First-principles data

Crystal, Space group, Theory, Rigidity modulus μ of the isotropic aggregate [GPa], Isotropic Young's modulus [GPa], Poisson's ratio of a randomly oriented polycrystal, C11 [GPa], C12 [GPa], C13 [GPa], measured
Ca2CuO3 (dicalcium cuprate), Immm, HSE06+D3, 77.5, 195, 0.256, 205, 40.6, 46.1, -
CeRhAs, Pnma, r2SCAN meta-GGA, 31.9, 86.8, 0.362, 113, 55.1, 72.7, -
Nb (columbium), Im-3m, vdW-DF-cx, 26.9, 77.0, 0.430, 261, 144, 144, "shear modulus = 39 GPa (bcc), Young's modulus = 103 GPa, Poisson's ratio = 0.4 (bcc, polycrystal, from sound speeds, textured <110> along BD), C11 = 245.5 GPa (single crystal, 298 K), C12 = 135 GPa (bcc)"
Zr2SnC MAX phase, P63/mmc, vdW-DF-cx, 87.1, 217, 0.243, 241, 70.1, 99.2, Young's modulus = 178 GPa (211 MAX phase)
rock-salt LiCl, Fm-3m, r2SCAN meta-GGA, 23.9, 58.3, 0.221, 60.8, 21.9, 21.9, "shear modulus = 19.23 GPa (rock salt, 295 K, Hill average of single-crystal constants, ultrasonic pulse), Young's modulus = 47.97 GPa (NaCl structure, polycrystal, 298 K, Voigt-Reuss-Hill average of single-crystal constants, from single-crystal elastic constants), Poisson's ratio = 0.245 (298 K), C11 = 49.4 GPa (rock-salt, single crystal, 298 K), C12 = 23.1 GPa (single crystal, 300 K)"
zinc-blende indium monoarsenide, F-43m, HSEsol, 31.3, 80.6, 0.288, 91.0, 49.3, 49.3, "shear modulus = 31.4 GPa (zincblende, isotropic polycrystal average), Young's modulus = 74 GPa, Poisson's ratio = 0.282 (isotropic average of measured elastic constants), C11 = 83.29 GPa (zincblende, 298 K, n-type, ultrasound), C12 = 45.3 GPa"
zircon-type erbium vanadate, -, rev-vdW-DF2, 54.0, 144, 0.332, 262, 52.9, 87.6, "C11 = 256.6 GPa (Brillouin scattering), C12 = 53 GPa (Brillouin scattering), C13 = 79 GPa (Brillouin scattering)"
rock-salt europium monotelluride, -, optB86b-vdW, 25.6, 62.7, 0.224, 106, 3.8, 3.8, "C11 = 93.6 GPa (single crystal, 77.6 K, ultrasonic velocities), C12 = 6.7 GPa (77.6 K)"
akermanite dicalcium magnesium disilicate, -, HSE06 hybrid DFT, 36.5, 97.0, 0.327, 152, 90.7, 50.4, "C11 = 175 GPa (295 K, piezoelectric resonance), C13 = 66 GPa (295 K, piezoelectric resonance)"
Ti2InC MAX phase, -, RPBE, 92.7, 221, 0.190, 269, 61.0, 46.6, -
calcite-type magnesium carbonate, -, vdW-DF3-opt2, 68.6, 171, 0.246, 258, 73.5, 58.2, "shear modulus = 69.9 GPa (Brillouin scattering), Young's modulus = 169.7 GPa (magnesite), Poisson's ratio = 0.251 (calcite type, 298 K, Hill average from measured single-crystal stiffnesses, ultrasonic pulse), C11 = 260.3 GPa (Brillouin spectroscopy), C12 = 75.6 GPa (magnesite, 298 K), C13 = 58.8 GPa (ultrasonic)"
rock-salt NbC, Fm-3m, vdW-DF-cx, 214, 524, 0.224, 710, 120, 120, "shear modulus = 182 GPa, Young's modulus = 488 GPa (room-temperature experiment of Brown et al. 1966), Poisson's ratio = 0.227, C11 = 620 GPa (rock salt, single crystal), C12 = 200 GPa (rock salt, single crystal)"